Computed values

With DFT-PBE, we obtain for Hf4NbC5 [R-3m] a cell volume per atom of 12.3 Å3/atom.

Calculations on zinc blende FeN (at 3 GPa) with DFT-PBEsol (remark: doubtful) yield a cell volume per atom of 9.1 Å3/atom. Experiment gives FeN (F-43m) at ambient pressure a volume of 9.99 Å³/atom (diffraction).

Calculations on Si₆C₅Ge [P3m1] (at 4.5 GPa) with PET-OMat-S (machine-learned potential) yield a cell volume per atom of 11.9 Å3/atom.

Calculations on α-quartz SiO₂ (-1.2% biaxial strain in the (0001) plane) with non-SCC DFTB (tight binding) yield a cell volume per atom of 12.0 Å3/atom. In the lab, unstrained SiO2 (P3221) shows a volume of 12.56 Å³/atom (diffraction).

Calculations on ordered Mg₀.₅Hg₀.₅S [R3m] (-3% biaxial strain in the (0001) plane) with vdW-DF-cx yield a cell volume per atom of 23.9 Å3/atom.

With MACE-MPA-0 (machine-learned potential), we obtain for Pb₃HfZr₂O₉ [Cmmm] a cell volume per atom of 14.8 Å3/atom.

With DFT-PBEsol, we obtain for HfSn₃O₈ [P2/m] a cell volume per atom of 12.3 Å3/atom.

With DFT-PBEsol, we obtain for Al₃P₂As [P3m1] (+0.75% uniaxial strain along [0001]) a cell volume per atom of 21.3 Å3/atom.

With revPBE, we obtain for ordered CdSe₀.₅Te₀.₅ [P3m1] a cell volume per atom of 33.7 Å3/atom.

With DFT-PBEsol, we obtain for Cs₂AgYCl₆ [Fm-3m] a cell volume per atom of 29.5 Å3/atom.

With DFT (LDA), we obtain for PbCaTi2O6 [P4/mmm] a cell volume per atom of 11.4 Å3/atom.

With PET-MAD-S 1.6 (machine-learned potential), we obtain for wurtzite InSb a cell volume per atom of 35.0 Å3/atom. As measured, InSb (F-43m) has a volume of 34.12 Å³/atom (diffraction).